Compound, Symmetry, System, Method, Volume [Å³/atom], observed
Ag3Al4, Amm2, -, r2SCAN, 17, -
RbLiAu2, P4/mmm, at 8 GPa, PBEsol, 18, -
wurtzite GaN, P63mc, -1.2% uniaxial strain along [1-100], Stillinger-Weber (force field), 11, unstrained GaN (P63mc): volume = 11.52 Å³/atom (diffraction)
FeSb3, Im-3, -, PBEsol, 23, -